DFT results

DFT-PBE run on NaCuCl2 (P3m1) finished: cell parameter a = 4.050 angstrom, c-axis lattice parameter = 6.846 angstrom, density ρ = 2.688 g/cm³, mean nearest-neighbor separation = 2.428 angstrom, shortest interatomic distance = 2.339 angstrom
SCAN run on AuSbTe2 (R3m), (11-20) surface, 8.3 Å film (remark: doubtful: it includes the strain energy of another functional's geometry) finished: surface formation energy = 0.45 J/m²
WC run on rhombohedral NbTaC2 (R-3m, rhombohedral), neutral O interstitial defect (O_i), cell size N_atoms = 28 finished: density of states within about 0.4 eV of the Fermi energy = 0.315 states/eV per atom
DFT-PBEsol run on tetragonal CuMn3As2 (P4mm, tetragonal) finished: cell parameter a = 3.659 angstrom, c-axis lattice parameter = 5.950 angstrom
PET-OMAD-S (machine-learned potential) run on orthorhombic CaCsI2Br (Pmmm, orthorhombic), neutral antisite Br on the I sublattice (Br_I), supercell size: 30 atoms, reference: pure elements finished: formation energy = -0.52 eV
DFT (LDA) run on monoclinic SnGeSe2 (P2_1/m, monoclinic), sheet, 2-layer stack finished: electron affinity χ = 4.27 eV
r2SCAN+D3(BJ)-ATM run on tetragonal Zr3HfO8 (P-4m2, tetragonal) finished: ⟨ε_∞⟩ = 4.981
DFT-PBE run on rhombohedral CrCuS2(11-20) surface (R3m, rhombohedral), 6.9 Å thin film finished: electron affinity χ = 4.83 eV
DFT-PBEsol run on perovskite MgKF3 (Pm-3m, cubic), neutral Mg vacancy (V_Mg), supercell size: 40 atoms, reference: pure elements finished: formation energy = 12.87 eV
HSE06@PBE run on CsKSnCl6 (F-43m), (110) surface, 3.7 Å film finished: computed band gap = 4.31 eV
DFT-HSE06 run on Mo2STe3 (P-3m1) finished: computed highest occupied to lowest unoccupied eigenvalue gap = 0.190 eV
r2SCAN+rVV10 run on delafossite YCuO2(11-20) surface (R-3m, rhombohedral), 7.0 Å thin film finished: computed band gap = 2.40 eV; vs expt.: bulk YCuO2 (phase not stated): optical gap 3.5 eV
r2SCAN+rVV10 run on rhombohedral BiSnSbTe4 (R3m, rhombohedral), sheet, 2-layer stack finished: computed E_g^dir = 0.574 eV
DFT-PBEsol run on MoWTe4, substitutional P on the Te site (P_Te) (site 2 of 4) in a sheet, 12.5% P doping (remark: doubtful) finished: density of states within about 0.4 eV of the Fermi energy = 0.335 states/eV per atom
DFT-PBE run on tetragonal LaSi2TaO8 (I-4m2, tetragonal), substitutional In on the Si site (In_Si) (site 2 of 2), 1-in-6 replacement (remark: doubtful) finished: ΔE_sub = 4.81 eV
DFT-PBE run on Sc2SeTe2, sheet (remark: doubtful) finished: E_vac − E_VBM = 5.41 eV
DFT (LDA) run on monoclinic HgCd2Be2Te5 (Cm, monoclinic), substitutional Sb on the Te site (Sb_Te) (next to 1 Cd and 3 Hg), 1-in-15 replacement finished: cell parameter a = 7.373 angstrom, length of lattice vector b = 4.262 angstrom, c-axis lattice parameter = 18.08 angstrom, mean dopant-site bond length (CN = 4) = 2.670 angstrom, atomic volume change ΔΩ/Ω_0 = -0.630 %
DFT-r2SCAN run on cubic FeVSb finished: cell parameter a = 5.752 angstrom, density ρ = 7.976 g/cm³, mean nearest-neighbor separation = 2.491 angstrom, average distance from Sb to its 4 nearest neighbors = 2.491 angstrom; vs expt.: a = 5.82 Å (powder)
DFT-PBE run on In4TeSe2S, sheet (remark: doubtful) finished: E_vac − E_VBM = 5.90 eV
DFT (LDA) run on B2 AlRh(110) surface, 10.6 Å thin film finished: E_vac − E_F = 4.91 eV
DFT-PBEsol run on monoclinic Ag2Mo3(100) surface (C2/m, monoclinic), 13.6 Å thin film finished: E_vac − E_F = 4.10 eV
DFT-PBE run on PdSn4 (Ccce) finished: ΔH_f = -0.23 eV per atom; vs expt.: formation enthalpy -135 kJ/mol, or -0.2798 eV/atom
vdW-DF-C09 run on rhombohedral Al2NP (R3m, rhombohedral), neutral Al vacancy (V_Al) (3-fold site), supercell size: 28 atoms, reference: pure elements (remark: doubtful: it includes the strain energy of another functional's geometry) finished: formation energy = 3.15 eV
DFT-PBE run on CsNiCl3-type CdCsBr3(10-10) surface, 19.8 Å thin film finished: E_vac − E_VBM = 5.74 eV
TPSS run on monoclinic GeSi2N4 (Cc, monoclinic), neutral Ge vacancy (V_Ge), supercell size: 28 atoms, reference: pure elements (remark: doubtful: it includes the strain energy of another functional's geometry) finished: formation energy = 7.79 eV
r2SCAN+rVV10 run on monoclinic MoHfN2O2(001) surface (C2/m, monoclinic), 13.0 Å thin film finished: E_vac − E_VBM = 7.32 eV
DFT-r2SCAN run on cubic ZrN finished: density of states within about 0.4 eV of the Fermi energy = 0.326 states/eV per atom
DFT-r2SCAN run on monoclinic ScYSi2O7 (C2, monoclinic), neutral O vacancy (V_O) (site 2 of 4), supercell size: 33 atoms, reference: pure elements finished: formation energy = 6.49 eV
DFT-PBEsol run on trigonal Mn3SeTe2 (P-3m1, trigonal), neutral Mn vacancy (V_Mn) (next to 3 Se and 3 Te), cell size N_atoms = 24 finished: density of states within about 0.4 eV of the Fermi energy = 0.642 states/eV per atom, near-E_F spin polarization = -22.78 %, net spin magnetisation per cell = 47.07 μ_B, highest spin magnetic moment among all atomic sites = 3.956 μ_B
r2SCAN+D4 run on In2AlP2Sb (Imm2), (010) surface, 4.3 Å film finished: electron affinity χ = 3.42 eV
DFT-PBE run on orthorhombic ZrGeO4 (F222, orthorhombic), substitutional N on the O site (N_O) (3-fold site), at a (110) biaxial strain of +1.5% (ordered structure's axes), site fraction 1/20 (remark: doubtful: it includes the strain energy of another functional's geometry) finished: ΔE_sub = 4.93 eV
PBE+D3 run on trigonal Zn3CdO4(11-20) surface (P3m1, trigonal), 8.2 Å thin film finished: electron affinity χ = 4.85 eV